{"compound": "Zn5Sm", "space_group": "No. 191", "measured": "volume 17.68 Å³/atom (diffraction)", "method": "SevenNet-l3i5 (machine-learned potential)", "cell volume per atom [Å³ per atom]": 18}
{"compound": "NbTi2Ge2", "space_group": "No. 127", "method": "PBEsol", "cell volume per atom [Å³ per atom]": 16}
{"compound": "C46H44N6Se2", "space_group": "No. 2", "method": "DD-RSH-CAM", "calculated energy band gap [eV]": 1.8}
{"compound": "TiHfP", "space_group": "No. 189", "system": "+1% uniaxial strain along [11-20]", "method": "HSE06", "density of states N(E) averaged over approximately E_F ± 0.2 eV [states/eV per atom]": 0.466}
{"compound": "C10H12Cl2AgN4O2", "space_group": "No. 2", "system": "at 3 GPa", "method": "HSE06+D3(BJ)", "cell volume per atom [Å³ per atom]": 9}
{"compound": "InPdCoHf", "space_group": "No. 129", "method": "LDA", "calculated energy band gap [eV]": 0.0}
{"compound": "PbCdSn2S4", "space_group": "P2/m", "method": "PET-OMAD-S (machine-learned potential)", "ΔH_f [eV atom⁻¹]": -0.5}
{"compound": "AgLaSrSe3", "space_group": "No. 12", "method": "PBEsol", "calculated energy band gap [eV]": 0.8}
{"compound": "Cu2HgGeSeTe3", "space_group": "Cm", "method": "MACE-MPA-0 (machine-learned potential)", "ΔH_f [eV atom⁻¹]": -0.2}
{"compound": "LiBeP", "space_group": "P63/mmc", "method": "optPBE-vdW", "calculated E_g (direct) [eV]": 2.112}
{"compound": "SnLa2O2", "space_group": "No. 139", "method": "PBEsol", "density of states N(E) averaged over approximately E_F ± 0.2 eV [states/eV per atom]": 0.463, "Hill shear modulus [GPa]": 31.24, "aggregate Young's modulus Y (VRH) [GPa]": 79.14, "c11 [GPa]": 110.4, "c12 [GPa]": 42.06, "c13 [GPa]": 35.51}
{"compound": "InSc3O", "space_group": "No. 221", "system": "+1% uniaxial strain along [111]", "method": "OFR2", "calculated energy band gap [eV]": 0.0}
{"compound": "Mo3Nb2Ta", "space_group": "No. 10", "system": "-0.5% biaxial strain in the (001) plane", "method": "PBEsol", "cell volume per atom [Å³ per atom]": 16}
{"compound": "Al2BN2As", "space_group": "No. 156", "method": "MACE-MPA-0 (machine-learned potential)", "ΔH_f [eV atom⁻¹]": -0.6}
{"compound": "W2NbTaSi4C8", "space_group": "No. 8", "method": "PET-OMAD-S (machine-learned potential)", "ΔH_f [eV atom⁻¹]": 0.1}
{"compound": "C6H18Cr2N12", "space_group": "No. 148", "method": "r2SCAN+rVV10", "remark": "without LO-TO splitting", "highest phonon wavenumber at q = 0 (without LO–TO splitting) [1/cm]": 3507}
{"compound": "SnIn4Te4", "space_group": "No. 205", "method": "PET-MAD-S 1.6 (machine-learned potential)", "ΔH_f [eV atom⁻¹]": -0.4}
{"compound": "Cu2ZnGeS4", "space_group": "Aem2", "method": "HSE06", "remark": "doubtful: it includes the strain energy of another functional's geometry", "energy relative to the ordered I-4 structure [meV atom⁻¹]": 9.876}
{"compound": "GaCo2Hf", "space_group": "No. 131", "method": "PBEsol", "ΔH_f [eV atom⁻¹]": -0.4}
{"compound": "InAu2Y2", "space_group": "No. 127", "method": "PET-OMAD-S (machine-learned potential)", "ΔH_f [eV atom⁻¹]": -0.9}
{"compound": "CrLiO2", "space_group": "No. 12", "system": "+1.5% biaxial strain in the (001) plane, other dimensions held", "method": "PBEsol", "magnetization M [μ_B/atom]": 0.0}
{"compound": "TiCoGe", "space_group": "P-62m", "system": "+1.6% uniaxial strain along [0001]", "method": "PBEsol", "cell volume per atom [Å³ per atom]": 13}
{"compound": "CdCs2GeO4", "space_group": "No. 82", "method": "r²SCAN", "remark": "without LO-TO splitting", "highest phonon wavenumber at q = 0 (without LO–TO splitting) [1/cm]": 763}
{"compound": "Cu2Ag2EuBaGe4", "space_group": "No. 21", "system": "+2% uniaxial strain along [001]", "method": "CHGNet 0.3.0 (machine-learned potential)", "cell volume per atom [Å³ per atom]": 21}
{"compound": "Co5MoTi6", "space_group": "No. 71", "method": "EAM (force field)", "bulk modulus K [GPa]": 127}
{"compound": "AlTi2SmN", "space_group": "No. 123", "system": "at 3 GPa", "method": "PBEsol", "cell volume per atom [Å³ per atom]": 16}
{"compound": "Ru2RhNi2Al5", "space_group": "R-3m", "method": "SevenNet-l3i5 (machine-learned potential)", "remark": "without LO-TO splitting", "highest phonon wavenumber at q = 0 (without LO–TO splitting) [1/cm]": 348}
{"compound": "Ga2Hg2Sr", "space_group": "No. 129", "system": "+2% biaxial strain in the (110) plane", "method": "PET-OMat-S (machine-learned potential)", "E_strain [meV atom⁻¹]": 3.554, "avg. in-plane stress (+ = tension) [GPa]": 1.136}
{"compound": "CTe2", "space_group": "No. 60", "system": "+2.4% biaxial strain in the (001) plane", "method": "rVV10", "direction-averaged hole mass m_h (harmonic mean) [mₑ]": 0.553, "E_strain [meV atom⁻¹]": 1.984, "avg. in-plane stress (+ = tension) [GPa]": 0.376}
{"compound": "PdPt4Fe", "space_group": "No. 123", "system": "spins parallel", "method": "LDA", "density of states N(E) averaged over approximately E_F ± 0.4 eV [states/eV per atom]": 1.261, "spin polarisation of the electronic states near the Fermi level [%]": 4.64, "largest on-site spin moment [Bohr magnetons]": 2.660}
{"compound": "Sc4BAs2", "space_group": "No. 139", "method": "PBEsol", "cell volume per atom [Å³ per atom]": 19}
{"compound": "Mg2NiAl", "space_group": "P63/mmc", "system": "+0.75% uniaxial strain along [1-100]", "method": "r²SCAN", "⟨ε_⊥⟩ [%]": -0.248}